{"formula": "BaCuFeF7", "sg": "Cc, monoclinic", "experiment": "volume = 13.19 Å³/atom (diffraction)", "xc": "r2SCAN+U", "V/N [Å^3/atom]": 13.2}
{"formula": "Cr2MnNi9", "sg": "P4/mmm, tetragonal", "xc": "r²SCAN", "V/N [Å^3/atom]": 11.1}
{"formula": "Rh2In3", "sg": "Immm", "xc": "r²SCAN", "V/N [Å^3/atom]": 18.7}
{"formula": "Cs2RbAgCl4", "sg": "Cmcm", "xc": "r2SCAN+rVV10", "V/N [Å^3/atom]": 35.5}
{"formula": "Rb6NpO6", "sg": "R-3, rhombohedral", "xc": "r²SCAN", "V/N [Å^3/atom]": 21.6}
{"formula": "Ba2SrY2Cu2PtO10", "sg": "C2/m, monoclinic", "xc": "r²SCAN", "V/N [Å^3/atom]": 14.0}
{"formula": "RbBeSbTe3", "sg": "P21/m, monoclinic", "xc": "r2SCAN+rVV10", "V/N [Å^3/atom]": 34.4}
{"formula": "beta-cadmium orthotellurate", "xc": "r²SCAN", "V/N [Å^3/atom]": 13.6}
{"formula": "WMoTe3Se", "sg": "P-6m2, hexagonal", "xc": "r2SCAN+rVV10", "V/N [Å^3/atom]": 24.3}
{"formula": "K4CdP2", "sg": "R-3m, rhombohedral", "xc": "r2SCAN+rVV10", "V/N [Å^3/atom]": 35.4}
{"formula": "RhPdB", "sg": "C2/m, monoclinic", "xc": "r²SCAN", "V/N [Å^3/atom]": 11.7}
{"formula": "VW3Mo6", "sg": "P21/m, monoclinic", "xc": "r²SCAN", "V/N [Å^3/atom]": 15.5}
{"formula": "dilithium disulfide (Li2S2)", "sg": "P42/mnm, tetragonal", "xc": "r²SCAN", "V/N [Å^3/atom]": 19.4}
{"formula": "V8N", "sg": "P42/mnm", "xc": "r²SCAN", "V/N [Å^3/atom]": 12.4}
{"formula": "monoclinic GdAB", "sg": "C2, monoclinic", "experiment": "volume = 9.08 Å³/atom (diffraction)", "xc": "r²SCAN", "V/N [Å^3/atom]": 9.1}
{"formula": "Sr3La4Se8", "sg": "C2/m, monoclinic", "xc": "r2SCAN+rVV10", "V/N [Å^3/atom]": 30.8}
{"formula": "Sc4Ni2PtAu", "sg": "R-3m", "xc": "r²SCAN", "V/N [Å^3/atom]": 17.2}
{"formula": "Y5Au2In", "sg": "I4/mcm, tetragonal", "xc": "r²SCAN", "V/N [Å^3/atom]": 26.9}
{"formula": "PdPtAgSn", "sg": "F-43m, cubic", "xc": "r²SCAN", "V/N [Å^3/atom]": 16.8}
{"formula": "HfTaNiP", "sg": "P21/m", "xc": "r²SCAN", "V/N [Å^3/atom]": 15.1}
{"formula": "Ba2SrTi2O7", "sg": "I4/mmm", "xc": "r²SCAN", "V/N [Å^3/atom]": 13.9}
{"formula": "KZnSF", "sg": "P63mc, hexagonal", "xc": "r²SCAN", "V/N [Å^3/atom]": 20.4}
{"formula": "Rb5TcO4F2", "sg": "Amm2, orthorhombic", "xc": "r²SCAN", "V/N [Å^3/atom]": 22.3}
{"formula": "YScAg2Sn2", "sg": "P3m1, trigonal", "xc": "r²SCAN", "V/N [Å^3/atom]": 22.6}
{"formula": "Pt2AgAu", "sg": "R-3m, rhombohedral", "xc": "r²SCAN", "V/N [Å^3/atom]": 16.2}
{"formula": "NaLi3Ge2", "sg": "Pnma, orthorhombic", "xc": "r²SCAN", "V/N [Å^3/atom]": 18.1}
{"formula": "Nb4ZnGa", "sg": "P4/mcc", "xc": "r²SCAN", "V/N [Å^3/atom]": 16.9}
{"formula": "RbKCoBr4", "sg": "P21/m, monoclinic", "xc": "r2SCAN+U+rVV10", "V/N [Å^3/atom]": 33.2}
{"formula": "Ba4SrCl10", "sg": "I4/m, tetragonal", "xc": "r2SCAN+rVV10", "V/N [Å^3/atom]": 31.4}
{"formula": "Y3Rh2B2N3", "sg": "I4/mmm, tetragonal", "xc": "r²SCAN", "V/N [Å^3/atom]": 13.1}
{"formula": "Na5Ce3S8", "sg": "R-3m, rhombohedral", "xc": "r²SCAN", "V/N [Å^3/atom]": 23.7}
{"formula": "RbNaPb2As2", "sg": "P3m1, trigonal", "xc": "r2SCAN+rVV10", "V/N [Å^3/atom]": 31.2}